First-principles data

r²SCAN gives tetragonal LaCoNb2O7Br (P4/mmm) (-0.75% (001) biaxial strain) a lattice constant a of 3.858 Å, a cell parameter along the c axis of 11.90 Å, a crystallographic density D_x of 5.393 g/cm³, a mean nearest-neighbour distance of 2.052 Å, a distance from bromine to the closest atom in its first coordination shell of 2.728 Å and a maximum first-shell bond length around bromine of 2.728 Å.
r²SCAN predicts that monoclinic Be2HgZnTeSe3 (Cm) (+0.8% (001) biaxial strain) has a lattice constant a of 27.85 Å, a length of lattice vector b of 4.009 Å, a cell parameter along the c axis of 6.841 Å, a crystallographic density D_x of 5.832 g/cm³, a mean nearest-neighbour distance of 2.397 Å and a distance from beryllium to the closest atom in its first coordination shell of 2.254 Å.
r²SCAN gives La4IrO7 (C2/m) (at 2 GPa) a lattice constant a of 13.54 Å, a length of lattice vector b of 3.937 Å, a cell parameter along the c axis of 9.410 Å, a crystallographic density D_x of 7.792 g/cm³, a mean nearest-neighbour distance of 2.216 Å and a distance from oxygen to the closest atom in its first coordination shell of 1.968 Å.
r²SCAN gives NaLiB2C2 (P-6m2) (+3% uniaxial strain along [0001]) a lattice constant a of 2.774 Å, a cell parameter along the c axis of 31.52 Å, a crystallographic density D_x of 2.389 g/cm³, a mean nearest-neighbour distance of 1.914 Å, a distance from lithium to the closest atom in its first coordination shell of 2.408 Å and a maximum first-shell bond length around lithium of 2.417 Å.
r2SCAN+D3(BJ) predicts that orthorhombic ZrTe5 (Cmcm) (-1% (001) biaxial strain) has a lattice constant a of 3.976 Å, a length of lattice vector b of 14.60 Å, a cell parameter along the c axis of 13.73 Å, a crystallographic density D_x of 6.080 g/cm³, a mean nearest-neighbour distance of 2.880 Å and a distance from tellurium to the closest atom in its first coordination shell of 2.760 Å. In experiments on ZrTe5 (Cmcm), a = 3.96, b = 14.5, c = 13.78 Å (powder X-ray diffraction, on the paper's own axes). In experiments on unstrained ZrTe5 (Cmcm), the density is 6.102 g/cm³ (X-ray lattice constants).
PBEsol predicts that monoclinic Fe7Ni3 (C2/m) has a lattice constant a of 12.82 Å, a length of lattice vector b of 3.439 Å, a cell parameter along the c axis of 4.998 Å, a crystallographic density D_x of 8.708 g/cm³, a mean nearest-neighbour distance of 2.443 Å and an interaxial angle β in the conventional cell of 101.0 deg.
r²SCAN gives tetragonal ZnInAlTe4 (I-4) a lattice constant a of 6.199 Å, a cell parameter along the c axis of 11.98 Å, a crystallographic density D_x of 5.176 g/cm³ and a mean nearest-neighbour distance of 2.667 Å.
r²SCAN predicts that A15 Nb3Ge (Pm-3n) has a lattice constant a of 5.145 Å, a crystallographic density D_x of 8.569 g/cm³, a mean nearest-neighbour distance of 2.648 Å, a distance from germanium to the closest atom in its first coordination shell of 2.876 Å and a maximum first-shell bond length around germanium of 2.876 Å. In the lab, it shows a = 5.166 Å (β-W) and a density of 8.47 g/cm³ (β-W type, X-ray density).
r²SCAN gives trirutile CuTa2O6 (-1.5% [110] uniaxial strain) a lattice constant a of 4.748 Å, a cell parameter along the c axis of 9.138 Å, a crystallographic density D_x of 8.406 g/cm³, a mean nearest-neighbour distance of 1.989 Å, a distance from copper to the closest atom in its first coordination shell of 2.032 Å and a maximum first-shell bond length around copper of 2.167 Å.
r²SCAN predicts that PdAg2Sn4 (C2/m) has a lattice constant a of 13.05 Å, a length of lattice vector b of 4.346 Å, a cell parameter along the c axis of 5.721 Å, a crystallographic density D_x of 8.423 g/cm³, a mean nearest-neighbour distance of 2.750 Å and an interaxial angle β in the conventional cell of 104.3 deg.
HSE06 gives monoclinic Si (C2/m) (+1.2% (010) biaxial strain) a lattice constant a of 14.01 Å, a length of lattice vector b of 3.823 Å, a cell parameter along the c axis of 6.406 Å, a crystallographic density D_x of 2.191 g/cm³, a mean nearest-neighbour distance of 2.353 Å and a distance from silicon to the closest atom in its first coordination shell of 2.332 Å. In experiments on unstrained Si (Fd-3m), the density is 2.33 g/cm³ (bulk).
r²SCAN predicts that tetragonal SnBiO4 (I-4m2) has a lattice constant a of 4.133 Å, a cell parameter along the c axis of 10.87 Å, a crystallographic density D_x of 7.007 g/cm³ and a mean nearest-neighbour distance of 2.105 Å.